DFT (LDA) run on C10H2CuF12O4 (space group P-1, #2), P = 3 GPa finished: calculated band gap Eg = 0.7 eV
DFT-PBEsol run on ZrMnO4 (space group P21/c, #14), P = 3 GPa finished: calculated band gap Eg = 0.8 eV
revTPSS run on cubic Laves phase TaCo2 finished: calculated band gap Eg = 0.0 eV
hybrid DFT (HSE06) run on Hg2MgSTe2 (space group I-4m2), -1% biaxial strain in the (110) plane finished: calculated band gap Eg = 1.0 eV
DFT (LDA) run on Ti8Rh (space group I4/mmm, #139), P = 12 GPa finished: calculated band gap Eg = 0.0 eV
DFT-PBEsol run on Hf6CN5 (space group C2/m, #12), -0.8% strain applied along the [010] axis finished: calculated band gap Eg = 0.0 eV
HSE06+D3(BJ) run on C6I2N4Se2 (space group P21/c), at 6 GPa finished: calculated band gap Eg = 0.0 eV
DFT-PBEsol run on rock-salt rubidium hydride (space group Fm-3m, #225) finished: calculated band gap Eg = 2.7 eV [measured: optical gap = 4.91 eV (at an unstated temperature, by optical transmission)]
hybrid DFT (HSE06) run on Sc3Ga2Al2N7 (space group R3m, #160) finished: calculated band gap Eg = 1.8 eV
GW (G0W0@r2SCAN) run on Pb3SrTa2S9 (space group P-3m1, #164) finished: calculated band gap Eg = 1.4 eV
WC run on TaMoNiGa5 (space group Pmm2, #25) finished: calculated band gap Eg = 0.0 eV
DFT (LDA) run on MnRh2Ge4 (space group P4/mmm, #123) finished: calculated band gap Eg = 0.0 eV
vdW-DF-cx run on CsK2F3 (space group P-3m1, #164) finished: calculated band gap Eg = 6.1 eV
DFT-PBEsol run on Ge2MnSe4 (space group C2/m), spins up-up-down finished: calculated band gap Eg = 0.0 eV
HSE03 run on layered lithium chromium oxide, -1.6% strain applied along the [0001] axis (remark: not the ground state) finished: calculated band gap Eg = 3.8 eV
TPSS run on AsSe2 (space group C2/m, #12), P = 4 GPa finished: calculated band gap Eg = 0.3 eV
hybrid DFT (HSE06) run on Au8In3Sn (space group R3m, #160) finished: calculated band gap Eg = 0.0 eV
DFT (LDA) run on SnMgSe2 (space group Pmc21, #26), at the lattice parameters of PbMgSe2 finished: calculated band gap Eg = 1.4 eV
DFT (r2SCAN) run on ε-Ti2N (space group P42/mnm), -2.4% biaxial strain in the (100) plane finished: calculated band gap Eg = 0.0 eV
hybrid DFT (HSE06) run on CuAuInAlTe4 (space group I-4, #82), +1.6% equibiaxial strain in (110) finished: calculated band gap Eg = 0.7 eV
hybrid DFT (HSE06) run on IrRhZnAl (space group P-43m, #215) finished: calculated band gap Eg = 0.0 eV
HSEsol run on Ti3Te4 (space group P63/m), on the lattice of Sb3Te4 finished: calculated band gap Eg = 0.0 eV
SG4 run on Ni3AgCuGa3 (space group Pmm2, #25), -1.5% equibiaxial strain in (100) finished: calculated band gap Eg = 0.0 eV
HSEsol run on P (space group Immm), at 4 GPa finished: calculated band gap Eg = 0.0 eV [measured: P (black, Cmce) at ambient pressure: band gap = 0.31 eV (electrical and photoconductivity measurements)]